First-principles data

According to DFT-PBEsol, BaCdOS (Cmcm) has a hole mass (harmonic mean over directions) of 0.620 m_e.
At the PET-OMAD-S+D3(BJ) (machine-learned potential) level, rutile TiO₂ (P4₂/mnm) ([110], [001] shear strain component = +3.6%) (remark: without LO-TO splitting) shows a highest zone-center phonon frequency of 801 cm-1. When unstrained TiO2 (rutile, P42/mnm) is measured, the highest zone-centre phonon is 826 cm⁻¹ (single crystal, B2g mode).
At the DFT-PBE level, TiMo5 (P4/mmm) (-2% uniaxial strain along [100]) shows a volume of 16 Å³/atom.
At the DFT-PBE level, PbYPS (P4/mmm) ((001) biaxial strain, ε = -1.2%) shows a lowest optical phonon at the zone centre (negative if imaginary) of 62.09 cm⁻¹.
According to DFT-PBEsol, ordered Ga₀.₇₅Al₀.₂₅N (Cm) (+3% uniaxial deformation along [001]) has a longest distance from Ga to its first shell of neighbours of 1.978 Å and a mean transverse strain of -0.701 %.
According to GFN1-xTB (tight binding), ordered Ge₀.₅Si₂.₅N₄ (Pm) ((001) biaxial strain, ε = +1.5%) has a volume of 12 Å³/atom.
At the DFT-PBEsol level, HgZn2SeTe2 (P3m1) (at 6 GPa) (remark: without LO-TO splitting) shows a highest zone-center phonon frequency of 219 cm-1.
At the revPBE level, InCuO₃ (R3m) shows a density of states within about 0.2 eV of the Fermi level of 0.341 states/eV per atom.
According to rVV10, zinc-blende GaN has a volume of 12 Å³/atom. Measurements on GaN (P63mc) find a volume of 11.52 Å³/atom (diffraction).
According to DFT (LDA), AlNi (C2/m) ((010) biaxial strain, ε = +2%) has a volume of 12 Å³/atom. Experiment gives unstrained AlNi (Pm-3m) a volume of 11.96 Å³/atom (diffraction).
At the DFT (LDA) level, GeBiSbSe₄ (I-4m2) (pressurized to 8 GPa) shows a volume of 24 Å³/atom.
According to DFT-PBEsol, Pt₃Fe (P4/mmm) (+1.6% uniaxial deformation along [001]) has a theoretical band gap of 0.0 eV.
At the DFT (LDA) level, PtPdSi2 (Pmn21) (-2% uniaxial strain along [100]) shows a lattice constant a of 3.457 Å, a lattice constant b of 5.576 Å, a lattice constant c of 6.007 Å, a density of 10.26 g/cm³, a mean distance to the nearest neighbour of 2.419 Å and a shortest distance from Pd to its first shell of neighbours of 2.413 Å.
According to DFT-PBE, NiRuGe₂ (P2₁) ((010) biaxial strain, ε = +1.5%) has a lattice constant a of 4.826 Å, a lattice constant b of 4.757 Å, a lattice constant c of 4.883 Å, a density of 9.037 g/cm³, a mean distance to the nearest neighbour of 2.455 Å and a shortest distance from Ru to its first shell of neighbours of 2.475 Å.
At the DFT-PBE level, PbCdS2 (P4/mmm) (at 1.5 GPa) shows a lattice constant a of 4.044 Å, a lattice constant c of 5.712 Å, a density of 6.823 g/cm³, a mean distance to the nearest neighbour of 2.856 Å, a shortest distance from Cd to its first shell of neighbours of 2.856 Å and a longest distance from Cd to its first shell of neighbours of 2.859 Å.
At the HSE06@PBE level, HgSrOTe (Cmcm) shows a theoretical smallest direct gap of 0.726 eV.
According to HSE03, a nanosheet of Sb₆STe₈ (in-plane εxx = εyy = +2.4%) has a theoretical smallest direct gap of 0.885 eV.
According to DFT (LDA), Pd₃Sb (I-4) has a volume of 16 Å³/atom.
At the DFT-r2SCAN level, ZnCuSi (P-62m) shows a density of states within about 0.2 eV of the Fermi level of 0.378 states/eV per atom.
At the PBE+U level, Al₂Cr₂Y₂O₉ (Pbam) shows a volume of 12 Å³/atom.
According to r2SCAN+D3(BJ), orthorhombic SiSe₂ has a mean electron effective mass of 0.67 m_e.
According to DFT-PBEsol, ordered In₀.₅Ga₀.₅N (Cm) ((010) biaxial strain, ε = -2.25%) has a theoretical smallest direct gap of 0.579 eV. As measured, In0.5Ga0.5N (alloy, wurtzite, P63mc) has a band gap of 1.75 eV (film, 295 K, optical absorption).
At the optB88-vdW level, ZrSSe (P3m1) (-2.4% uniaxial strain along [11-20]) shows a lowest optical phonon at the zone centre (negative if imaginary) of 108.4 cm⁻¹.
According to DFT-PBEsol, TiSi (Cmmm) (-1% uniaxial deformation along [001]) has a volume of 14 Å³/atom.
At the DFT-PBE level, simple cubic Sb (pressurized to 1.5 GPa) shows a volume of 29 Å³/atom. When Sb (Pm-3m) at ambient pressure is measured, the volume is 31.55 Å³/atom (diffraction).
According to DFT-PBEsol, a nanosheet of BiSnSbTe₄ (in-plane uniaxial ε = +3%, ⊥ shortest lattice translation) has an electron affinity of 4.7 eV.
At the DFT-r2SCAN level, klockmannite CuSe ((0001) biaxial strain, ε = +0.75%) shows a volume of 20 Å³/atom. Experiment gives unstrained CuSe (P63/mmc) a volume of 19.31 Å³/atom (diffraction).
At the PET-OMat-S (machine-learned potential) level, tetragonal ZrO₂ (remark: without LO-TO splitting) shows a highest zone-center phonon frequency of 621 cm-1. Experiment gives it a highest zone-centre phonon of 648 cm⁻¹ (tetragonal, powder, Raman spectroscopy).
At the PET-MAD-S 1.6 (machine-learned potential) level, ordered Y₃Sc₀.₅In₀.₅N₄ (C2/m) shows a formation energy of -1.8 eV/atom.
According to SevenNet-l3i5 (machine-learned potential), IrRuLi₄O₆ (C2) has a lowest optical phonon at the zone centre (negative if imaginary) of 105.8 cm⁻¹.
According to rev-vdW-DF2, SnPtSe4 (P2/m) (-0.5% biaxial strain in the (100) plane) has a density of states within about 0.2 eV of the Fermi level of 0.085 states/eV per atom, an energy relative to the unstrained cell of 0.423 meV/atom and a mean in-plane stress, positive in tension of -0.599 GPa.
According to DFT-r2SCAN, wurtzite InP (P63mc) (+1% uniaxial strain along [0001]) has a volume of 26 Å³/atom. Experimentally, unstrained InP (F-43m) has a volume of 25.03 Å³/atom (diffraction).